Zn5SSe3Te (space group #8), neutral interstitial Te, 30-atom cell by HSE06 -> calculated widest DOS gap near the Fermi level EF 1.776 eV, calculated ε(lowest unoccupied) − ε(highest occupied) 1.776 eV
SrCaSn2O6 (space group #31) by DD-r²SCANH -> calculated widest DOS gap near the Fermi level EF 5.086 eV, calculated ε(lowest unoccupied) − ε(highest occupied) 5.086 eV
Cd2Hg2SeTe3 (space group #6), Se-site Br, 25% Br by HSE06 -> calculated widest DOS gap near the Fermi level EF 0.276 eV, calculated ε(lowest unoccupied) − ε(highest occupied) 0.000 eV
15R-ZnS (space group #160) by HSE06 -> calculated widest DOS gap near the Fermi level EF 3.374 eV, calculated ε(lowest unoccupied) − ε(highest occupied) 3.374 eV; vs expt.: ZnS (β, zincblende, F-43m): band gap 3.84 eV
monoclinic MnGeO3 by B3LYP (remark: not the ground state) -> calculated widest DOS gap near the Fermi level EF 2.506 eV, calculated ε(lowest unoccupied) − ε(highest occupied) 2.506 eV, max. atomic spin moment ms 4.396 μ_B; vs expt.: ordered moment 4.29 μB (for Mn, 4 K, neutron powder diffraction)
Si2Se, neutral Se on the Si site (next to 2 Se and 2 Si) in a sheet, 24-atom cell by HSE06 -> calculated widest DOS gap near the Fermi level EF 0.598 eV, calculated ε(lowest unoccupied) − ε(highest occupied) 0.598 eV
Ba2SrO3 (space group #70), O-site S (site 1 of 2), 1 in 12 by SCAN -> calculated widest DOS gap near the Fermi level EF 2.748 eV, calculated ε(lowest unoccupied) − ε(highest occupied) 2.748 eV
In3Ga5Se6S2 (space group #6), Ga-site Al (site 4 of 5), 1 in 10 by r²SCAN+D3(BJ)-ATM -> calculated widest DOS gap near the Fermi level EF 1.254 eV, calculated ε(lowest unoccupied) − ε(highest occupied) 1.254 eV
Ag3NO3Se (space group #161), Ag-site Ca, 1 in 12 by HSE06 -> calculated widest DOS gap near the Fermi level EF 1.323 eV, calculated ε(lowest unoccupied) − ε(highest occupied) 0.000 eV
SnSi5C6 (space group #25), Sn-site Ga, 1 in 6 by r²SCAN-L -> calculated widest DOS gap near the Fermi level EF 1.056 eV, calculated ε(lowest unoccupied) − ε(highest occupied) 0.000 eV
La4MnOSe6 (space group #186), Se-site S (5-fold site), 1 in 12 by PBEsol -> calculated widest DOS gap near the Fermi level EF 0.688 eV, calculated ε(lowest unoccupied) − ε(highest occupied) 0.688 eV
KNCO (space group #160), N-site Ge, 1 in 16 by LDA -> calculated widest DOS gap near the Fermi level EF 2.100 eV, calculated ε(lowest unoccupied) − ε(highest occupied) 0.000 eV